{"formula": "chalcopyrite BeSiAs₂", "sg": "I4̄2d", "xc": "HSE06+D3", "calculated E_g [eV]": 1.6}
{"formula": "Cs₃Ta(O₂)₄ (cesium tetraperoxotantalate(V))", "sg": "I4̄2m", "xc": "HSE06 hybrid DFT", "calculated E_g [eV]": 5.5}
{"formula": "PaSbO₅", "sg": "C2/c", "xc": "HSE06 hybrid DFT", "calculated E_g [eV]": 4.4}
{"formula": "Ag₃SmSe₃", "sg": "R3̄", "xc": "HSE06 hybrid DFT", "remark": "4f levels left out", "calculated E_g [eV]": 1.6}
{"formula": "IrS₄", "sg": "P2₁/m", "xc": "HSE06 hybrid DFT", "calculated E_g [eV]": 1.5}
{"formula": "CuAs2O6", "sg": "C2/m", "xc": "HSE06 hybrid DFT", "calculated E_g [eV]": 3.6}
{"formula": "Sr-gehlenite (Al₂Sr₂SiO₇)", "sg": "Cmm2", "xc": "HSE06 hybrid DFT", "calculated E_g [eV]": 5.9, "experimental value": "Al2Sr2SiO7 (tetragonal, P-421m): optical gap 5.72 eV (powder, host absorption edge, undoped, diffuse reflectance)"}
{"formula": "PdCaBa₄Si₈B₄O₂₈", "sg": "Fmm2", "xc": "PBE0", "calculated E_g [eV]": 5.0}
{"formula": "Bi3SbTe2", "sg": "P3m1", "xc": "HSE06 hybrid DFT", "calculated E_g [eV]": 0.0}
{"formula": "PbHg2I6", "sg": "C2/m", "xc": "HSE06 hybrid DFT", "calculated E_g [eV]": 2.2}
{"formula": "AlTaO4", "sg": "Pbcn", "xc": "DD-RSH-CAM with spin-orbit coupling", "calculated E_g [eV]": 6.1}
{"formula": "Sc₅SiTe₄", "sg": "I4/m", "xc": "r²SCAN+rVV10", "calculated E_g [eV]": 0.0}
{"formula": "Am₂MnN₃", "sg": "Immm", "xc": "r2SCAN meta-GGA", "calculated E_g [eV]": 0.0}
{"formula": "TiAlCsO₄", "sg": "Imm2", "xc": "HSE06 hybrid DFT", "calculated E_g [eV]": 5.8}
{"formula": "cubic perovskite SrFeO3", "sg": "Pm-3m", "xc": "r²SCAN+rVV10", "calculated E_g [eV]": 0.0, "experimental value": "SrFeO3 (Pm-3m): band gap 0.0 eV (film, ellipsometry)"}
{"formula": "Sc9Tl3C2", "sg": "P-3m1", "xc": "r²SCAN+rVV10", "calculated E_g [eV]": 0.0}
{"formula": "FeSi₄P₄", "sg": "P1", "xc": "HSE06 hybrid DFT", "calculated E_g [eV]": 1.9, "experimental value": "band gap 1.18 eV (powder, diffuse reflectance)"}
{"formula": "CoSbSe", "sg": "P2/m", "xc": "DFT-LDA", "calculated E_g [eV]": 0.0}
{"formula": "RhIn15Ga16Sb32", "sg": "C2", "xc": "HSE06 hybrid DFT", "calculated E_g [eV]": 0.3}
{"formula": "Sr11ZnV24O72", "sg": "Pm", "xc": "HSE06 hybrid DFT", "calculated E_g [eV]": 4.2}
{"formula": "K2Sr(SeO4)2", "sg": "R-3m", "xc": "HSE06 hybrid DFT", "calculated E_g [eV]": 6.1}
{"formula": "AlCdAsS", "sg": "R3m", "xc": "DD-r²SCANH with spin-orbit coupling", "calculated E_g [eV]": 2.4}
{"formula": "CaTi2O4-type magnesium chromite", "xc": "r²SCAN+U", "calculated E_g [eV]": 2.9, "experimental value": "MgCr2O4 (Fd-3m): optical gap 1.95 eV (nanostructure, diffuse reflectance)"}
{"formula": "Ca2Mg2Ga15", "sg": "R-3m", "xc": "r2SCAN meta-GGA", "calculated E_g [eV]": 0.0}
{"formula": "cubic pyrochlore yttrium digermanate", "xc": "an optimally tuned hybrid with spin-orbit coupling", "calculated E_g [eV]": 6.0}